DFT results

At the HSE12s level, SrLaPt$_2$Sb$_2$ [P-3m1] shows a lowest optical phonon at the zone centre (negative if imaginary) of 27.50 cm⁻¹.

According to revTPSS, orthorhombic OsB2 [Pmmn] has a volume of 9 Å³ per atom. In the lab, it shows a volume of 9.18 Å³/atom (diffraction).